Ag<sub>3</sub>BiSe<sub>4</sub> in I-42m / r²SCAN / lattice constant a: 6.106 Å / lattice constant c: 12.15 Å / density: 6.220 g/cm³ / mean distance to the nearest neighbour: 2.627 Å
ilmenite-type sodium niobate in R-3 / r²SCAN / lattice constant a: 5.342 Å / lattice constant c: 15.54 Å / density: 4.251 g/cm³ / mean distance to the nearest neighbour: 1.983 Å / shortest distance from O to its first shell of neighbours: 1.890 Å / longest distance from O to its first shell of neighbours: 1.890 Å [experimental value: a = 5.343, c = 15.649 Å (time-of-flight powder neutron diffraction); NaNbO3 (natroniobite): density 4.4 g/cm³ (natural mineral)]